First-principles data

- GaBN2 (space group P3m1): r2SCANh calculated smallest direct gap 4.586 eV
- orthorhombic ordered Sn0.5Ge0.5O2 (space group Cmmm, orthorhombic), (001) plane strained biaxially by +2%: PBEsol calculated smallest direct gap 0.789 eV
- trigonal PbSi7C8 (space group P3m1, trigonal): LDA (remark: doubtful: the gap is so narrow that the bands may be crossed or inverted) calculated smallest direct gap 0.913 eV
- rhombohedral Sn2RbKO3 (space group R-3m, rhombohedral): RPBE calculated smallest direct gap 1.173 eV
- rhombohedral SbInSe2Te (space group R3m, rhombohedral): HSE06 (remark: doubtful: the step to a band edge, which was taken from another method's bands, may not hold here) calculated smallest direct gap 0.546 eV
- macedonite (lead(II) titanate): HSE06 calculated smallest direct gap 3.465 eV
- Li2TaSbO6 (space group P4/m): GW (G₀W₀@PBEsol) calculated smallest direct gap 4.047 eV
- trigonal ordered GaP0.5As0.5 (space group P3m1, trigonal): GW (G₀W₀@PBE) calculated smallest direct gap 1.188 eV; vs expt.: GaP0.5As0.5 (alloy, F-43m): smallest direct gap = 2.04 eV (polycrystal, 1e+17 carriers per cm³, 300 K, electroreflectance)
- monoclinic ordered Hf0.5Zr0.5O2 (space group Pc, monoclinic), (001) biaxial strain, ε∥ = +1.6%, ε⊥ = 0: r2SCAN calculated smallest direct gap 4.595 eV
- tetragonal strontium monoxide (space group P4/nmm, tetragonal): GW (G₀W₀@PBE) calculated smallest direct gap 4.698 eV; vs expt.: SrO (Fm-3m): smallest direct gap = 5.79 eV (at X, at an unstated temperature, by optical measurements, on a single crystal)
- rhombohedral YRbS2 (space group R-3m, rhombohedral), (11-20) plane strained biaxially by +2%: HSE06@PBE calculated smallest direct gap 4.073 eV
- tetragonal Si3GeSn2 (space group I-4m2, tetragonal), under 1 GPa pressure: GW (G₀W₀@PBE) calculated smallest direct gap 0.775 eV
- beta-disodium disulfide, -1% strain applied along the [0001] axis: GW (G₀W₀@PBE) calculated smallest direct gap 2.917 eV
- tetragonal TiPbO2S (space group P4/mmm, tetragonal), cell parameters taken from CaTiO2S: B3LYP calculated smallest direct gap 1.019 eV
- rhombohedral ordered Hg0.5Zn0.5Te (space group R3m, rhombohedral): HSE06@PBE calculated smallest direct gap 0.797 eV
- monoclinic ordered Sn0.0625Si0.4375Ge0.5 (space group Pm, monoclinic), (100) plane strained biaxially by +2%: HSE06@PBE calculated smallest direct gap 0.655 eV
- trigonal rubidium hexafluorozirconate (space group P-3m1, trigonal): PBE calculated smallest direct gap 6.877 eV
- anti-Ruddlesden–Popper Ba4As2O (space group I4/mmm, tetragonal), (100) plane strained biaxially by +1.6%: HSE06@PBE calculated smallest direct gap 1.259 eV
- PbTiO2Se (space group Pmm2): HSEsol calculated smallest direct gap 1.579 eV
- rhombohedral CdBaTe2 (space group R-3m, rhombohedral), under 6 GPa pressure: PBE0@PBE calculated smallest direct gap 2.634 eV
- trigonal germanium carbide (space group P3m1, trigonal): r2SCAN calculated smallest direct gap 3.520 eV
- rhombohedral GaInO3 (space group R3c, rhombohedral): PBEsol calculated smallest direct gap 1.812 eV; vs expt.: GaInO3 (β-Ga2O3 type, C2/m): band gap = 3.3 eV (approximate)
- rhombohedral BiFeO3 (space group R3c), at 5 GPa: HSE06 calculated smallest direct gap 3.437 eV, largest spin moment on one atom 3.891 μB; vs expt.: BiFeO3 (rhombohedrally distorted perovskite, R3c) at ambient pressure: ordered moment = 4.11 μB (single crystal, for Fe)
- orthorhombic bismuth orthoniobate (space group Cmmm, orthorhombic): PBEsol calculated smallest direct gap 1.360 eV; vs expt.: BiNbO4 (P-1): optical gap = 3.36 eV (at an unstated temperature, by diffuse reflectance, on a polycrystal)